How well do first-principles methods describe C30H30N6O4 (P-1)?

Volume
- calculated, rVV10: 9.056 Å³/atom
- calculated, r2SCAN+rVV10: 8.84 Å³/atom
- expt.: 9.46 Å³/atom (120 K, diffraction)